Task: estimate the r2SCAN meta-GGA result for the point defect v_{Pd}^{×} in cubic Ga7Pd3 [Im-3m] (in the palladium-rich limit).
Answer: E_f 2.04 eV

Q: What does HSE06 hybrid DFT give for triclinic Au2CuAsO4 [P1]?
A: The calculated E_gap is 1.07 eV.

Task: estimate the r²SCAN+rVV10 result for monoclinic Al3Cu8 [C2/m].
Answer: heat of formation -0.20 eV/atom

Q: What does r2SCAN meta-GGA give for interstitial H in Pd4Au3 [Immm]?
A: The binding energy of a single interstitial H atom is 0.13 eV, the ΔV_rel(H_i) is 3.8 Å^3 and the net cell magnetic moment change ΔM for one added H atom is 0.00 μB.

Task: estimate the r²SCAN+U result for trigonal GaCo5Ca24O36 [P-3] (remark: the magnetic order is undecided).
Answer: net magnetization 0.09 μB/atom

Task: estimate the r2SCAN meta-GGA result for a (110)-oriented full-Heusler SnFeCo2 surface.
Answer: non-dissociative NH3 adsorption energy with the r2SCAN functional -0.74 eV

Q: What does r²SCAN+rVV10 give for a (0001)-oriented rhombohedral Lu2Se2S surface [R-3m]?
A: The VBM depth below vacuum (semi-local functional) is 6.79 eV and the semilocal EA is 5.02 eV.

Q: What does r2SCAN meta-GGA give for tetragonal Tl2AsSe [P4/mmm]?
A: The heat of formation is -0.09 eV/atom.

Q: What does r2SCAN meta-GGA give for LiMgPdSn-type GaCoFeMn (remark: the magnetic order is undecided)?
A: The site magnetic moment (max.) is 3.17 μB, the magnetic polarization J is 0.00 T, the magnitude of the spin polarization at the Fermi level is 0.00 % and the energy of the lowest non-ferromagnetic order relative to the ferromagnetic state is -42 meV per magnetic atom.
As measured, it has a saturation moment per atom of 0.8025 μB (5 K, SQUID magnetometry).

Q: What does HSE06's gap, shifted by Allen-Heine-Cardona theory (PBEsol) and a learned potential's expansion (of a structure that only it relaxed) give for Al2MgO4 spinel?
A: The calculated energy gap (T = 300 K) is 6.42 eV.

Q: What does DFT (PBEsol) give for a (20-23)-oriented hexagonal CoW surface [P6_3/mmc] (without spin polarization)?
A: The surface energy γ is 3.68 J/m².

Task: estimate the r2SCAN meta-GGA result for hexagonal Yb3Ge5 [P-62m].
Answer: heat of formation -0.66 eV/atom